Q: What does SevenNet-0 (machine-learned potential) give for NaMgAsO4 [I-4, No. 82]?
A: The energy of formation is -1.95 eV/atom.

Task: estimate the r²SCAN result for Sr2AsF [R-3m, No. 166].
Answer: energy of formation -2.22 eV/atom

Q: What does r²SCAN give for URuIn5 [P4/mmm] (remark: not the ground state)?
A: The energy of formation is -0.24 eV/atom.

Task: estimate the r²SCAN+rVV10 result for LaNiAl [C2/m, No. 12].
Answer: energy of formation -0.52 eV/atom

Task: estimate the PET-OMat-S (machine-learned potential) result for RbErS2 [P63/mmc, No. 194].
Answer: energy of formation -1.86 eV/atom

Task: estimate the r²SCAN result for Ag2FeCuP2O8 [P-4].
Answer: energy of formation -1.58 eV/atom

Task: estimate the SCAN result for K2CdSn [Cmcm, No. 63] (remark: doubtful: it includes the strain energy of another functional's geometry).
Answer: energy of formation -0.29 eV/atom

Task: estimate the SOGGA result for ScP [P63/mmc] (started as wurtzite).
Answer: energy of formation -1.21 eV/atom
As measured, ScP (Fm-3m) has a formation enthalpy of -343 kJ/mol (298 K, Knudsen effusion at 1767-2209 K).